Q: What does r²SCAN give for AuCuNb₂V (I4mm)?
A: The density ρ is 10.54 g/cm^3, the average nearest-neighbor distance is 2.705 Å, the average distance between Au and its 14 nearest neighbours is 2.930 Å and the average distance between Cu and its 14 nearest neighbours is 2.898 Å.

Q: What does r²SCAN give for InNi2Sn (P4/mmm)?
A: The density ρ is 9.528 g/cm^3, the average nearest-neighbor distance is 2.708 Å, the lattice parameter a is 4.404 Å, the unit-cell edge length c is 3.154 Å and the mean distance d_avg of the 12 nearest atoms from the In site is 2.843 Å.

Task: estimate the r2SCAN+D3(BJ) result for GaInS3 (Cmc21).
Answer: density ρ 4.185 g/cm^3, average nearest-neighbor distance 2.326 Å, lattice parameter a 3.762 Å, length of lattice vector b 19.23 Å, unit-cell edge length c 6.157 Å and average distance between Ga and its 6 nearest neighbours 2.684 Å
In the lab, it shows a = 3.811, b = 19.06, c = 6.194 Å (on the paper's own axes).

Task: estimate the r²SCAN result for BiClI₂Mg₃ (Pm).
Answer: density ρ 3.638 g/cm^3, average nearest-neighbor distance 2.678 Å, lattice parameter a 7.318 Å, length of lattice vector b 4.631 Å, unit-cell edge length c 7.694 Å and conventional-cell β 90.28 deg